Computed values

CdSiCl$_{6}$ (R$\bar{3}$); GGA-PBEsol; bulk modulus: 32 GPa
VTaNbC3 (C2); HSE12s; atomic volume: 10.3 Å³/atom
LiCdPSe$_{4}$ (I$\bar{4}$); r²SCAN (remark: without LO-TO splitting); highest phonon wavenumber at q = 0 (without LO–TO splitting): 432 cm-1
SrCu2O3 (Cmmm), at 15 GPa; HSE; atomic volume: 11.6 Å³/atom
CoNiGe$_{2}$Si$_{2}$ (R$\bar{3}$m); r²SCAN; atomic volume: 13.7 Å³/atom
In$_{4}$GaSb$_{3}$Te$_{3}$ (Pmm2); optB88-vdW (remark: doubtful: it includes the strain energy of another functional's geometry); mixing energy relative to Ga$_{5}$Sb$_{3}$Te$_{3}$ and In$_{5}$Sb$_{3}$Te$_{3}$ in the Pmm2 structure: -4.562 meV per atom
TiGe (P2$_{1}$3); r²SCAN; lowest ω$_{opt}$(Γ) (< 0 if imaginary): 53.84 cm-1
Cs$_{4}$AuCuAs$_{2}$ (C2/m), -1.5% [100] uniaxial strain; r2SCAN+rVV10; computed bandgap energy: 1.04 eV
Sc4InAl3N8 (R3m); GGA-PBEsol; atomic volume: 10.3 Å³/atom
Pt$_{5}$InSi (P4/mmm); TM; atomic volume: 15.7 Å³/atom
Ta$_{3}$Mo$_{5}$ (P4/mmm); GGA-PBEsol; atomic volume: 16.1 Å³/atom
Ba2Sr3Pd (Immm); PET-OMAD-S (machine-learned potential); atomic volume: 47.4 Å³/atom
ScZr$_{2}$ZnN (P4/mmm); r2SCAN+D3(BJ)+SOC; atomic volume: 16.9 Å³/atom
NaNO$_{3}$ (R32); r2SCAN0; computed bandgap energy: 6.13 eV
TaTiWMo (P4mm); PET-OMat-S (machine-learned potential); atomic volume: 16.5 Å³/atom
Rb$_{2}$K$_{3}$AgO$_{2}$Te (Pmm2), (100) plane strained biaxially by +1%; r²SCAN; lowest ω$_{opt}$(Γ) (< 0 if imaginary): 51.33 cm-1; average high-frequency dielectric constant: 3.203; directionally averaged long-wavelength refractive index: 1.790
In$_{4}$SiGeS$_{2}$Te$_{4}$ (Amm2), under 1.5 GPa; GGA-PBEsol; a: 5.856 Å; b lattice parameter: 5.844 Å; lattice constant c: 17.42 Å; mass per unit volume: 6.321 g/cm^3; average nearest-neighbor distance ⟨d$_{NN}$⟩: 2.737 Å; minimum first-shell distance around Si: 2.335 Å
Rh$_{7}$Al (Fm$\bar{3}$m); GFN1-xTB (tight binding); atomic volume: 13.5 Å³/atom
VPd$_{2}$Pt (P4/mmm); HSE; atomic volume: 14.7 Å³/atom
Sn$_{3}$TeS$_{3}$Se$_{2}$ (P3m1); r2SCAN+D3(BJ); mass per unit volume: 5.318 g/cm^3; average nearest-neighbor distance ⟨d$_{NN}$⟩: 2.661 Å; a: 3.779 Å; lattice constant c: 18.63 Å; mean distance d$_{avg}$ of the 6 nearest atoms from the Sn site: 2.685 Å
Zr$_{2}$S$_{2}$SeTe (P3m1); LDA+SOC (remark: doubtful: it includes the strain energy of another functional's geometry); heat of formation: -1.38 eV/atom
KLa$_{2}$NbO$_{6}$ (C2/m); r2SCAN+rVV10+SOC; computed bandgap energy: 4.17 eV
GeS$_{2}$ (Pnnm); vdW-DF-C09; atomic volume: 21.2 Å³/atom; vs lab value: GeS2 (I-42d): volume = 22.88 Å³/atom (diffraction)
ScIn$_{2}$AlN$_{4}$ (R$\bar{3}$m), under 4 GPa; r²SCAN; lowest ω$_{opt}$(Γ) (< 0 if imaginary): 99.33 cm-1; Tr(κ$_{L}$)/3 at 300 K: 8.672 W/m·K; in-plane (⊥ c) lattice thermal conductivity at 300 K: 9.298 W/m·K; κ$_{ph}$ ∥ c at 300 K: 7.419 W/m·K; direction-averaged lattice contribution to the thermal conductivity at 300 K with every element isotopically pure: 8.679 W/m·K
Mn$_{2}$AlB$_{2}$ MAB phase (Cmmm), (001) plane strained biaxially by +2%; r²SCAN; a: 2.926 Å; b lattice parameter: 11.26 Å; lattice constant c: 2.792 Å; mass per unit volume: 5.722 g/cm^3; average nearest-neighbor distance ⟨d$_{NN}$⟩: 2.021 Å; minimum first-shell distance around B: 1.767 Å; vs lab value: Mn2AlB2 (Cmmm): a = 2.92, b = 11.061, c = 2.896 Å (powder XRD, on the paper's own axes)
Cd$_{3}$Hg$_{2}$SeTe$_{4}$ (R3m); GGA-PBEsol; bulk modulus: 43 GPa
layered perovskite Sr$_{2}$VO$_{4}$, (001) plane strained biaxially by +1%; r²SCAN (remark: without LO-TO splitting); highest phonon wavenumber at q = 0 (without LO–TO splitting): 542 cm-1; vs lab value: unstrained Sr2VO4 (tetragonal K2NiF4-type, I4/mmm): highest zone-centre phonon = 612 cm⁻¹ (ceramic, 13 K, infrared reflectivity)
CsAgAlF$_{6}$ (C2); SevenNet-l3i5 (machine-learned potential) (remark: doubtful); atomic volume: 19.4 Å³/atom; vs lab value: CsAgAlF6 (Pnma): volume = 15.37 Å³/atom (diffraction)
Mg$_{3}$Mn$_{3}$Se$_{4}$Te$_{2}$ (P3m1), (0001) plane strained biaxially by +2%; r²SCAN (remark: not the ground state; without LO-TO splitting); highest phonon wavenumber at q = 0 (without LO–TO splitting): 301 cm-1
Sc3As2S (Immm); MS0; atomic volume: 19.8 Å³/atom
MgSnS3 (R-3); r2SCAN+D3(BJ); lowest ω$_{opt}$(Γ) (< 0 if imaginary): 87.67 cm-1
SrAg$_{3}$AlGa (P6$_{3}$/mmc); r²SCAN; atomic volume: 20.7 Å³/atom